First-principles data

Calculations on Hf₅Ru₃ (space group P4/mmm) with LDA yield a volume of 17.1 Å³ per atom.

Calculations on RbH (space group P6₃/mmc) with r2SCAN yield a volume of 26.6 Å³ per atom. Experimentally, RbH (Fm-3m) has a volume of 27.50 Å³/atom (diffraction).

Calculations on ZrMn₂O₆ (space group P3̄1m) with HSE06 (remark: not the ground state) yield a volume of 10.3 Å³ per atom.

Calculations on Ti₃CoIr₂Al₆ (space group Cmmm) with r2SCAN yield a volume of 14.5 Å³ per atom.

With PBEsol, we obtain for Rh₅Al (space group P4/mmm) a volume of 13.4 Å³ per atom.

Calculations on PdPt2In3 (space group P-3m1) with PET-OMAD-S (machine-learned potential) yield a volume of 17.4 Å³ per atom.

With rVV10, we obtain for gamma-InSe (space group R3m) (-3% uniaxial strain along [1-100]) a volume of 30.3 Å³ per atom.

With rigid-ion Morse (force field), we obtain for ZrSiO₄ (space group I4₁/amd) (+2% biaxial strain in the (110) plane) a volume of 11.1 Å³ per atom. Experiment gives unstrained ZrSiO4 (I41/amd) a volume of 10.91 Å³/atom (diffraction).

With r2SCAN, we obtain for HfV₃Ru₄ (space group P4/mmm) (remark: doubtful) a volume of 14.4 Å³ per atom.

Calculations on SiC (space group P42/mnm) with r2SCAN yield a volume of 10.7 Å³ per atom. Experiment gives SiC (R3m) a volume of 10.33 Å³/atom (diffraction).

Calculations on ScAlN₂ (space group R3m) (+3% biaxial strain in the (0001) plane) with BEEF-vdW yield a volume of 13.2 Å³ per atom.

Calculations on Ag2ZnZrTe4 (space group I-4) with N12 yield a volume of 31.6 Å³ per atom.